Calculations on a sheet of ZrTe2 (P-3m1) (2 layers) with PBE+D3(BJ) yield a mean nearest-neighbour distance of 2.891 Å, a vertical distance between the top and bottom atoms of 10.27 Å and an average layer-to-layer distance of 6.604 Å. With rev-vdW-DF2, we obtain for monoclinic ordered Cs0.5Li0.5AuS (C2/m) a conduction-band effective mass of 0.39 m₀. With PET-OMAD-S+D3(BJ) (machine-learned potential), we obtain for a free-standing 2D crystal of trigonal ordered GaSe0.5S0.5 (P-3m1) (1 monolayer) a cleaving energy of 0.46 J m⁻². With GGA-PBEsol, we obtain for the (1 1 0) face of tetragonal SnPbS2 (P4/mmm) (5.9 Å thick layer) an E_surf of 0.13 J m⁻². With r²SCAN, we obtain for Ti substituting for Mo (Ti_Mo) (6-fold site) in trigonal Nb3Mo3Al2C4 (P-3m1) (11.1% Ti doping) an a-axis lattice constant of 3.071 Å, a unit-cell parameter c of 18.88 Å, an avg. dopant–NN distance (6 neighbors) of 2.166 Å and a volume change per atom of -0.396 %. Calculations on Li substituting for Mg (Li_Mg) (site 2 of 2) in rhombohedral ordered Mg0.8Zn0.2O (R-3m) (1 out of 16) with GGA-PBE (remark: doubtful) yield a net magnetic moment of the simulation cell (spin only) of 0.409 Bohr magnetons and a highest spin moment of any atom of 0.081 Bohr magnetons. Calculations on Se substituting for S (Se_S) in shandite Co3Sn2S2 (1 out of 8) with GGA-PBE yield a net magnetic moment of the simulation cell (spin only) of 4.005 Bohr magnetons and a highest spin moment of any atom of 0.362 Bohr magnetons. Calculations on the (100) surface of Ca2CuO2Cl2 (I4/mmm) (9.6 Å film) with r²SCAN yield a vacuum work function of 4.47 eV. With GGA-PBE, we obtain for the (001) surface of Ta2WSi6 (C222) (13.1 Å film) a calculated band gap of 0.00 eV. With GGA-PBE, we obtain for Ga5PN2As2 (Cm) a mean bond length at the N site for 4-fold coordination of 2.146 Å. Calculations on the (1 1 0) face of Heusler MnNi2Sn (Fm-3m) (8.4 Å thick layer) with r²SCAN yield a magnetic moment per atom of 1.19 Bohr magnetons per atom. With DFT-LDA, we obtain for monoclinic Sb2STe2 (C2/m) (remark: doubtful) a DOS within ~0.2 eV of E_F of 0.059 states/eV per atom. With SevenNet-0 (machine-learned potential), we obtain for the (0001) face of delta-Pd2Al3 (P-3m1) (10.4 Å thick layer) an E_surf of 1.23 J m⁻². With PBE+D3(BJ), we obtain for a free-standing 2D crystal of orthorhombic Sb2S3 (Pnma) (2-layer stack) an ionisation energy of 5.36 eV. With HSE, we obtain for monoclinic GeBiSbTe4 (Pm) (remark: doubtful: the step to a band edge, which was taken from another method's bands, may not hold here) a calculated minimum vertical band gap of 0.531 eV. Experiment gives GeBiSbTe4 (trigonal, R-3m) a band gap of 0.2 eV. With PW91, we obtain for tetragonal NbWCr2N2 (P4/nmm) a DOS within ~0.4 eV of E_F of 0.441 states/eV per atom. With GGA-PBEsol, we obtain for Zn substituting for Al (Zn_Al) (site 1 of 2) in trigonal GaAl2BSb4 (P3m1) (1 out of 8) a DOS within ~0.4 eV of E_F of 0.113 states/eV per atom. With HSE06@PBE, we obtain for a free-standing 2D crystal of In3Al2GaSe6 (remark: doubtful) an electron affinity of 3.60 eV. Calculations on Ni substituting for Cu (Ni_Cu) in θ-Al2Cu (1 out of 8) with DFT-LDA yield an energy of substitution of -0.97 eV. Calculations on a sheet of ZrSnS4 (C2/m) (2 layers) with PBE+D3(BJ) yield a mean nearest-neighbour distance of 2.555 Å, a vertical distance between the top and bottom atoms of 8.766 Å and an average layer-to-layer distance of 5.816 Å. With GGA-PBEsol, we obtain for a film, in (001) orientation, of CoPt (~9 Å slab cut parallel to {10-10} of the hexagonal parent structure, with Rh occupying the outermost Pt sites) a vacuum work function of 5.01 eV. With GGA-PBE, we obtain for the (0 0 1) face of rocksalt CsCl (10.4 Å thick layer) an ionisation energy of 5.81 eV. Experiment gives CsCl (Pm-3m) an ionisation energy of 7.71 eV (photoelectric threshold). With PET-OMAD-S (machine-learned potential), we obtain for monoclinic ordered Ta0.5Nb0.5N (C2) an average volume per atom of 10.7 A^3/atom. With DFT-LDA, we obtain for zincblende Si0.5Ge0.5 (F-43m) an average volume per atom of 20.6 A^3/atom. With GGA-PBE, we obtain for the (0001) face of alpha-quartz GeO2 (P3221) (11.4 Å thick layer) an ionisation energy of 8.33 eV. Calculations on the (110) surface of B2 PdCu (Pm-3m) (10.5 Å film) with GGA-PBE yield a calculated band gap of 0.00 eV. Experimentally, bulk PdCu (Pm-3m) has a band gap of 0 eV (metallic, no gap). With GGA-PBEsol, we obtain for the (0 1 0) face of monoclinic IrPtGeSi (P21/m) (3.6 Å thick layer) a vacuum work function of 4.66 eV. With optB86b-vdW, we obtain for Pb substituting for Bi (Pb_Bi) (site 1 of 3) in triclinic Bi3SbSe3Te3 (P1) (1 out of 9) (remark: doubtful: it includes the strain energy of another functional's geometry) an energy of substitution of 0.11 eV. With GGA-PBEsol, we obtain for the (1 0 0) face of tetragonal NaFeAs (P4/nmm) (7.9 Å thick layer) (remark: doubtful) a DOS within ~0.2 eV of E_F of 1.272 states/eV per atom. Calculations on the (1 1 0) face of chalcopyrite MgSnP2 (6.3 Å thick layer) with GGA-PBE yield a calculated band gap of 0.66 eV. With DFT-LDA, we obtain for the (0 1 0) face of orthorhombic CaF2 (Pnma) (5.3 Å thick layer) (remark: doubtful: it includes the strain energy of another functional's geometry) an E_surf of 0.98 J m⁻². When CaF2 (Fm-3m) is measured, the surface energy is 0.45 J/m² (experimental). With DFT-LDA, we obtain for triclinic AsP3Nb4O16 (P1) (remark: doubtful) a conduction-band effective mass of 0.94 m₀.